Calculated properties

formula & symmetry & case & theory & remark & result & measured \\
\hline
CsTmCdTe$_{3}$ & Cmcm & - & revTPSS & - & volume 37.2 Å³ per atom & volume 36.54 Å³/atom (293 K, diffraction) \\
CrAs & Pnma & - & r2SCAN+rVV10 & - & elastic constant C33 153 GPa; elastic constant C44 104 GPa; elastic constant C66 56.6 GPa & - \\
AsI$_{3}$ & R$\bar{3}$ & based on the r²SCAN-rVV10 crystal structure & an optimally tuned hybrid with spin-orbit coupling & - & computed least direct gap 3.02 eV & - \\
Ru2USi2 & I4/mmm & - & revTPSS & - & volume 16.0 Å³ per atom & volume 16.40 Å³/atom (diffraction) \\
CdCr$_{2}$S$_{4}$ thiospinel & - & r2SCAN-optimized structure & HSE & on the structure from r²SCAN & electronic permittivity 7.31 & electronic permittivity 7 (normal cubic spinel, single crystal, 300 K, far-infrared reflectivity fit) \\
carlinite (Tl$_{2}$S) & - & - & r2SCAN0 & - & formation energy -0.46 eV per atom & Tl2S (anti-CdI2 type): formation enthalpy -97 kJ/mol \\
TlAgSe$_{2}$ & P$\bar{3}$1m & - & HSE06+D3 & - & volume 26.5 Å³ per atom & volume 28.01 Å³/atom (diffraction) \\
wurtzite ZnS & P63mc & - & vdW-DF3-opt2 & - & elastic constant C33 142 GPa; elastic constant C44 27.1 GPa; elastic constant C66 31.8 GPa & C33 140.8 GPa, C44 28.6 GPa, C66 32.4 GPa \\
o-LiBH$_{4}$ & - & - & PET-MAD (a learned potential that was trained on r2SCAN), at its own relaxed structure and not DFT's & - & formation energy -0.38 eV per atom & formation enthalpy -45.6 kcal/mol (298 K) \\
PtAs$_{2}$ & Pa$\bar{3}$ & - & optB86b-vdW & - & bulk modulus 144 GPa & bulk modulus 224 GPa (cubic pyrite, powder, synchrotron X-ray diffraction in diamond anvil cell) \\
LaCuOTe & P4/nmm & - & B3LYP & - & formation energy -2.13 eV per atom & - \\
half-Heusler YNiSb & - & - & revPBE & - & lattice constant a 6.404 Å & a = 6.312 Å (diffraction) \\
Heusler Ni$_{2}$NbGa & - & - & r2SCAN+rVV10 & - & volume 12.9 Å³ per atom & - \\
beta-GaS & P6$_{3}$/mmc & - & revPBE & it relaxed far from the starting structure; of the electrons alone, at long wavelengths & refractive index 2.11; birefringence 0.716 & refractive index 2.715 (at 633 nm) \\
CdCl2-type CoCl$_{2}$ & - & - & r2SCAN+D3 & D3 may have made this false & lattice constant a 3.529 Å; lattice constant c 17.187 Å & a = 3.55 Å \\
L12 YbIn$_{3}$ & - & - & B3LYP & - & Debye temperature 165 K & - \\